First-principles data

Q: What does SevenNet-l3i5 (machine-learned potential) give for CdPb$_{3}$Te$_{4}$ (space group Pmmm)?
A: The elastic-constant Debye temperature T$_{D}$ is 164.5 K.

Q: What does r2SCAN give for yttrium borate (space group Pnma)?
A: The minimum optical phonon frequency ω$_{min}$ at the Γ point (imaginary modes negative) is -564.5 1/cm, the average electronic part of the relative permittivity is 3.675 and the polarization-averaged long-wavelength refractive index is 1.917.

Q: What does LDA give for AgGa2S3I (space group Cm)?
A: The average volume per atom is 23 Å3/atom.

Q: What does r2SCAN give for GaInCu$_{2}$S$_{4}$ (space group I-4) (using the Cu$_{2}$InGaSe$_{4}$ cell parameters)?
A: The ⟨d$_{NN}$⟩ is 2.433 Å and the average distance from the S site to its 4 nearest neighbors is 2.471 Å.

Q: What does r2SCAN+D3(BJ)-ATM give for Ga$_{2}$Li$_{2}$S$_{3}$Se (space group C2)?
A: The ΔH$_{f}$ is -1.2 eV per atom.

Task: estimate the LDA result for Ga5P3As2 (space group Cm).
Answer: orientationally averaged effective hole mass (harmonic average) 0.162 m₀

Q: What does r2SCAN give for B$_{3}$N$_{2}$P (space group Imm2) ((100) plane strained biaxially by +2.4%)?
A: The E(ε) − E(0) is 19.38 meV atom⁻¹ and the mean in-plane normal stress in the tension-positive convention is 16.45 GPa.

Q: What does r2SCAN give for ZnCo$_{2}$Zr (space group I4/mmm) (using the VCo$_{2}$Zn cell parameters)?
A: The DOS near E$_{F}$ (about ±0.2 eV) is 0.215 states/eV per atom, the avg. Fermi velocity v$_{F}$ is 3.996 10⁵ m/s and the largest on-site spin moment is 0.000 μ_B.

Task: estimate the r2SCAN result for ordered Mg$_{0.5}$Zn$_{0.5}$O (space group C2/m) (under 2.5 GPa pressure).
Answer: κ$_{l}$,avg (300 K) 11.14 W/m-K and isotropic average of the lattice thermal conductivity tensor at 300 K in the absence of isotopic disorder 11.36 W/m-K

Task: estimate the GW (G₀W₀@PBE) result for TaNaN$_{2}$ (space group R-3m) (under 10 GPa pressure).
Answer: calculated VBM–CBM gap 1.9 eV

Task: estimate the HSE06 result for MgGe$_{2}$HgTe$_{4}$ (space group P2/m) (using the MgSn$_{2}$HgTe$_{4}$ cell parameters).
Answer: calculated VBM–CBM gap 0.0 eV

When unstrained As2Te3 (monoclinic, C2/m) is measured, the band gap is 1.0 eV (0 K).
Q: What does LDA give for rhombohedral arsenic telluride ((0001) plane strained biaxially by -1.6%) (remark: doubtful: the gap is so narrow that the bands may be crossed or inverted)?
A: The calculated VBM–CBM gap is 0.0 eV.

Q: What does PET-OMAD-S (machine-learned potential) give for Ti2MoNi (space group P4/mmm)?
A: The bulk modulus K is 161 GPa.

Task: estimate the r2SCAN0+SOC result for monoclinic Rb2KInI2Br2 (space group P2/m).
Answer: average volume per atom 43 Å3/atom

Task: estimate the PBEsol result for Ga$_{5}$RuLa (space group P4/mmm) (remark: without LO-TO splitting).
Answer: ω$_{max}$(Γ) 237 1/cm

Q: What does HISS+SOC give for ZnCdBe$_{2}$Te$_{4}$ (space group P3m1)?
A: The calculated smallest direct gap is 2.335 eV, the orientationally averaged effective hole mass (harmonic average) is 0.314 m₀, the Voigt–Reuss–Hill shear modulus is 27.44 GPa, the Young's modulus (Voigt–Reuss–Hill average) is 70.06 GPa, the single-crystal elastic constant C11 is 86.67 GPa and the single-crystal elastic constant C12 is 32.96 GPa.

Q: What does EV93 give for RbNaCdS2 (space group I-4m2)?
A: The calculated smallest direct gap is 2.203 eV.

Experimentally, CoFe0.5Al0.5 (Pm-3m) has an ordered moment of 2.68 μB (film, 10 nm, for Fe, 300 K, XMCD sum rules).
Q: What does HSE06 give for full-Heusler AlFeCo$_{2}$?
A: The DOS near E$_{F}$ (about ±0.2 eV) is 0.401 states/eV per atom, the degree of spin polarisation around E$_{F}$ is -30.42 % and the largest on-site spin moment is 3.174 μ_B.

Q: What does HSE06 give for HfNb$_{2}$C$_{3}$ (space group Immm)?
A: The minimum optical phonon frequency ω$_{min}$ at the Γ point (imaginary modes negative) is 164.2 1/cm.

Q: What does r2SCAN+D3(BJ) give for Zn$_{2}$ScY (space group P4/mmm)?
A: The average volume per atom is 20 Å3/atom.

Q: What does PET-MAD-S 1.6+D3(BJ) (machine-learned potential) give for SbS$_{2}$ (space group C2/m) ((001) plane strained biaxially by -0.5%)?
A: The minimum optical phonon frequency ω$_{min}$ at the Γ point (imaginary modes negative) is 53.64 1/cm.

Task: estimate the PET-OMAD-S (machine-learned potential) result for Sn$_{2}$Hf (space group I4/mmm).
Answer: ΔH$_{f}$ -0.3 eV per atom

Task: estimate the PBEsol result for PdCoNb$_{4}$Ti$_{6}$ (space group I4/mmm) (+1.5% (110) biaxial strain, out-of-plane dimension fixed).
Answer: DOS near E$_{F}$ (about ±0.4 eV) 1.309 states/eV per atom, E(ε) − E(0) 6.923 meV atom⁻¹ and mean in-plane normal stress in the tension-positive convention 4.468 GPa

Q: What does r2SCAN give for Al$_{2}$InB$_{2}$N$_{5}$ (space group Imm2) (+1.5% strain applied along the [001] axis)?
A: The E(ε) − E(0) is 2.325 meV atom⁻¹ and the tension-positive uniaxial stress is 5.464 GPa.